First-principles data

Crystal	Symmetry	System	Theory	Remark	Result	measured
Ca6SnS8	#225	-	SCAN	-	hole conductivity effective mass (directional harmonic mean) 0.579 m_e	-
In2Ge2ScGaTe6	#5	-	DFT (LDA)	doubtful: it includes the strain energy of another functional's geometry	heat of formation -0.35 eV/atom	-
MoSi2-type Au2Al	I4/mmm	+1% biaxial strain in the (001) plane, other dimensions held	MACE-MPA-0 (machine-learned potential)	-	E_strain 2.800 meV per atom; average in-plane stress (tensile positive) 2.587 GPa	-
AlGaTe3	#9	-	HSE12s	-	calculated direct band gap 1.428 eV	-
MgSc2Ru	P4/mmm	-	DFT (LDA)	-	minimum optical phonon frequency ω_min at the Γ point (imaginary modes negative) 137.0 1/cm	-
MgIn2Se2Te2	C2	-	MACE-MPA-0 (machine-learned potential)	-	bulk modulus 26 GPa	-
L1₂-ordered Pd3Ag	-	-2.25% biaxial strain in (001), no Poisson relaxation	DFT-PBEsol	-	calculated E_g 0.00 eV	-
MnCo2Sn3	#65	under biaxial strain of +2% in the (100) plane	DFT-PBEsol	without LO-TO splitting	ω_max(Γ) 270 1/cm	-
tetragonal lead titanium oxide	-	-	DFT-r2SCAN	-	mean atomic volume 13.2 Å3/atom	volume = 12.63 Å³/atom (diffraction)
Mg2PtZn	#225	-	SCAN+rVV10	-	heat of formation -0.66 eV/atom	-
K2GaF5	#123	-	DFT-HSE06	-	bulk modulus 25 GPa	-
Zr2Ir3Cd2	#166	-	optB88-vdW	doubtful: it includes the strain energy of another functional's geometry	heat of formation -0.56 eV/atom	-
Hf4C3N	#123	-	DFT-r2SCAN	-	density of electronic states g(E) within roughly 0.2 eV on either side of the Fermi level 0.165 states/eV per atom	-
AcScTeO6	#149	-	PBEsol+D3(BJ)	without LO-TO splitting	ω_max(Γ) 685 1/cm	-
V3Cr	#225	-	DFT-r2SCAN	without LO-TO splitting	ω_max(Γ) 298 1/cm	-
Na8Se3S	#221	-	DFT-r2SCAN	-	heat of formation -1.27 eV/atom	-
Sr2AuAs	#160	-	DFT-r2SCAN	-	ρ_calc 5.591 g/cm³; nearest-neighbor distance averaged over all atoms 3.139 Å; a 4.525 Å; c 22.47 Å; closest interatomic contact involving gold 3.368 Å	-
CdZn3Se4	#160	-	DFT-HSE06	-	calculated direct band gap 1.861 eV	CdZn3Se4 (alloy, F-43m): band gap = 2.46 eV (film, 15 K, photoluminescence)
orthorhombic tricopper germanide	-	+3% biaxial strain in (010), no Poisson relaxation	DFT (LDA)	-	density of electronic states g(E) within roughly 0.2 eV on either side of the Fermi level 0.295 states/eV per atom	-
Rh2NiCu4	I4/mmm	-	SevenNet-0 (machine-learned potential)	doubtful: it relaxed to a cell whose proportions differ from the given one's by over 8%	minimum optical phonon frequency ω_min at the Γ point (imaginary modes negative) -57.98 1/cm	-
Ca2RhSi	#38	-	DFT-HSE06	-	density of electronic states g(E) within roughly 0.2 eV on either side of the Fermi level 0.385 states/eV per atom; average Fermi velocity 4.868 10⁵ m/s	-
MgCd3Se2Te2	#35	-	DFT-PBEsol	-	bulk modulus 45 GPa	-
h-BN	P63/mmc	-	r²SCAN+rVV10	-	minimum optical phonon frequency ω_min at the Γ point (imaginary modes negative) 52.97 1/cm	-
HfTiGe2O8	#82	at 2 GPa	PBEsol+DMFT	-	maximum long-time d-shell magnetic moment in the paramagnetic phase 0.037 μ_B; maximum short-time (τ = 0) d-shell moment 1.149 μ_B	-
Zr2AgCu	P4mm	on the lattice of Ti2AgCu	LAK	-	calculated E_g 0.00 eV	-
Cs2Na2HfSe3S	#1	-	DFT-HSE06	-	calculated direct band gap 3.751 eV	-
Sr2CuInO3Te	#129	-	HISS+SOC	-	CBM effective mass 0.27 m_e	-
SnGe3C2	#156	under biaxial strain of -1.6% in the (0001) plane	DFT-PBEsol	-	density of electronic states g(E) within roughly 0.2 eV on either side of the Fermi level 0.205 states/eV per atom; E_strain 5.732 meV per atom; average in-plane stress (tensile positive) -3.122 GPa	-
Rb2ThCl4IBr	#8	-	DFT-PBEsol	-	heat of formation -2.03 eV/atom	-
Ru3Zn	#187	-	r²SCAN+SOC	-	density of electronic states g(E) within roughly 0.2 eV on either side of the Fermi level 0.558 states/eV per atom; average Fermi velocity 5.184 10⁵ m/s	-
Cs2PbClI2Br3	Fmm2	-	PET-OMat-S (machine-learned potential)	-	heat of formation -1.21 eV/atom	-
C40 chromium disilicide	-	-1.5% biaxial strain in (0001), no Poisson relaxation	DFT-r2SCAN	-	E_strain 8.945 meV per atom; average in-plane stress (tensile positive) -8.597 GPa	-